Computed values

1. tetragonal MgPd [P4/mmm]: PET-OMAD-S (machine-learned potential) volume 16 Å³ per atom; vs experiment: MgPd (Pm-3m): volume = 15.78 Å³/atom (diffraction)
2. tungsten(IV) sulfide, nanosheet: PBE work function 5.7 eV
3. rocksalt hafnium(III) nitride: RPBE volume 12 Å³ per atom; vs experiment: volume = 11.53 Å³/atom (diffraction)
4. rhombohedral Al₂Ga₃P₅ [R3m]: LDA electron effective mass 0.35 electron masses
5. ε-InSe [P-6m2]: optB88-vdW bulk modulus 26 GPa; vs experiment: InSe (3-layer polytype, R3m): bulk modulus = 35 GPa (ultrasonic measurement)
6. CdTe [P63/mmc]: r2SCAN mean Fermi velocity 4.313 10⁵ m/s
7. chalcopyrite copper thiogallate: PBE+D3(BJ) volume 19 Å³ per atom; vs experiment: volume = 18.72 Å³/atom (diffraction)
8. tetragonal PbZrBa₂O₆ [P4/mmm], +2.4% (001) biaxial strain: AM05 (remark: doubtful: the gap is so narrow that the bands may be inverted) hole mass (harmonic mean over directions) 1.374 m_e
9. MoNbS₄, nanosheet, biaxial in-plane strain ε = -1%: PBE mean distance to the nearest neighbour 2.425 Å, height between the outermost atoms 3.149 Å, shortest distance from Nb to its first shell of neighbours 2.449 Å, longest distance from Nb to its first shell of neighbours 2.469 Å
10. rhombohedral Pb₅C₃Ge₂ [R3m]: TPSS density of states within about 0.2 eV of the Fermi level 0.280 states/eV per atom
11. tetragonal MgKP [P4/nmm]: PET-OMat-S (machine-learned potential) bulk modulus 29 GPa
12. rhombohedral Nb₂LiKO₆ [R3m], R3m ordering, 20% unlike pairs: r2SCAN volume 14 Å³ per atom
13. orthorhombic K₅PS₄Cl₂ [Amm2]: PBE shear modulus (Hill average) 6.40 GPa, Young's modulus (Hill average) 16.47 GPa, Poisson's ratio (Hill average) 0.287, longitudinal speed of sound in a polycrystal 3.418 km/s, transverse speed of sound in a polycrystal 1.869 km/s
14. rhombohedral Al₂GaScO₆ [R3]: SevenNet-0 (machine-learned potential) bulk modulus 203 GPa
15. orthorhombic Ni₂CoMn [Pmmm], [010] axis strained uniaxially by +0.75%: PBE lattice constant a 2.548 Å, lattice constant b 3.575 Å, lattice constant c 5.038 Å, density 8.366 g/cm³, mean distance to the nearest neighbour 2.479 Å, shortest distance from Co to its first shell of neighbours 2.512 Å
16. cubic Ag₃Y [Fm3̄m]: WC density of states within about 0.2 eV of the Fermi level 0.600 states/eV per atom, mean Fermi velocity 6.116 10⁵ m/s
17. Pr2SnPb2 [P4/mbm]: PBEsol volume 30 Å³ per atom
18. vacancy-ordered double perovskite cesium hexachlorotungstate(IV): PBE Poisson's ratio (Hill average) 0.291, longitudinal speed of sound in a polycrystal 1.944 km/s, transverse speed of sound in a polycrystal 1.055 km/s, elastic Debye temperature 109.5 K
19. hexagonal MoWTe₄ [P6̄m2]: GLLB-SC electron effective mass 0.47 electron masses
20. orthorhombic Sn₂NiAg₅ [Pmm2], [001] axis strained uniaxially by +0.8%: RPBE density of states within about 0.2 eV of the Fermi level 0.390 states/eV per atom, energy relative to the unstrained cell 0.285 meV/atom, uniaxial stress, positive in tension 0.445 GPa
21. NaLi2CuZrSe4 [P-42m]: PET-OMat-S (machine-learned potential) (remark: without LO-TO splitting) highest zone-center phonon 362 cm⁻¹
22. alpha-lithium iodate, -1% (0001) biaxial strain: HSE06@PBE computed band gap 4.8 eV; vs experiment: unstrained LiIO3 (P63): band gap = 4.37 eV (room-temperature experimental gap)
23. 2H-WTe2 [P63/mmc], +1.5% biaxial strain in the (0001) plane, other dimensions held: rev-vdW-DF2 hole mass (harmonic mean over directions) 1.176 m_e, energy relative to the unstrained cell 5.333 meV/atom, mean in-plane stress, positive in tension 2.232 GPa
24. tetragonal Ni₃Co₃Fe₂ [P4̄m2], +2.25% (001) biaxial strain: PBEsol volume 11 Å³ per atom
25. orthorhombic ZnCdSSe [Pmm2], under biaxial strain of +2.25% in the (100) plane, other dimensions fixed: MACE-MPA-0 (machine-learned potential) lowest optical phonon at the zone centre (negative if imaginary) 59.07 cm⁻¹
26. orthorhombic caesium lead bromide, [100] axis strained uniaxially by -1%: PBEsol computed smallest direct gap 2.846 eV
27. trigonal Al₂Mo₄CO [P3̄m1]: PBEsol density 7.556 g/cm³, mean distance to the nearest neighbour 2.314 Å, lattice constant a 2.862 Å, lattice constant c 14.43 Å, mean distance from the Mo site to its 3 nearest neighbours 2.167 Å
28. monoclinic Tl₂N₂O₃S₃ [Pm]: PBEsol (remark: doubtful) electron effective mass 0.96 electron masses
29. orthorhombic palladium monogermanide: PBEsol density 9.403 g/cm³, mean distance to the nearest neighbour 2.487 Å, lattice constant a 5.737 Å, lattice constant b 3.544 Å, lattice constant c 6.219 Å, mean distance from the Pd site to its 6 nearest neighbours 2.565 Å; vs experiment: a = 5.8, b = 3.5 Å (powder, X-ray diffraction, on the paper's own axes)
30. monoclinic Nb₃TaAs₂P₂ [Cm], -2% (001) biaxial strain: PBEsol density of states within about 0.2 eV of the Fermi level 0.157 states/eV per atom, energy relative to the unstrained cell 12.44 meV/atom, mean in-plane stress, positive in tension -6.079 GPa
31. orthorhombic CuAgCd [Imma], +2% (010) biaxial strain: MACE-MPA-0 (machine-learned potential) energy relative to the unstrained cell 4.311 meV/atom, mean in-plane stress, positive in tension 1.969 GPa
32. monoclinic Al₂Ga₂AsSb₃ [Pm]: MACE-MPA-0 (machine-learned potential) volume 28 Å³ per atom